| compound | symmetry | expt. | theory | calculated band gap [eV] |
|---|---|---|---|---|
| Fr2SnP2 | Ibam | - | r2SCAN+rVV10 | 1.4 |
| Cs<sub>2</sub>CuCrS<sub>4</sub> | C2/c | - | HSE06 | 1.4 |
| Bi<sub>4</sub>MgS<sub>7</sub> | Cm | - | HSE06 | 1.8 |
| Sr<sub>6</sub>P<sub>2</sub>NBr<sub>3</sub> | C2/m | - | HSE06 | 2.4 |
| SrMnPtO<sub>6</sub> | P312 | - | HSE06 | 1.1 |
| TlCaSeI | R3m | - | r2SCAN+rVV10 | 2.4 |
| K<sub>2</sub>HgSn | Cmcm | - | HSE06 | 0.3 |
| vanadium dioxide fluoride | Cc | - | HSE06 | 3.4 |
| coronene (C<sub>24</sub>H<sub>12</sub>) | - | C24H12 (P21/c): optical gap = 2.8 eV (film, 100 nm, electron energy-loss spectroscopy) | r2SCAN+rVV10 | 2.5 |
| CeCu6O8Cl | Fm-3m | - | HSE06 | 0.0 |
| Li<sub>2</sub>BiIrO<sub>6</sub> | R3 | - | HSE06 | 0.3 |
| TlAcMn<sub>2</sub>O<sub>6</sub> | Imm2 | - | r2SCAN+U | 0.0 |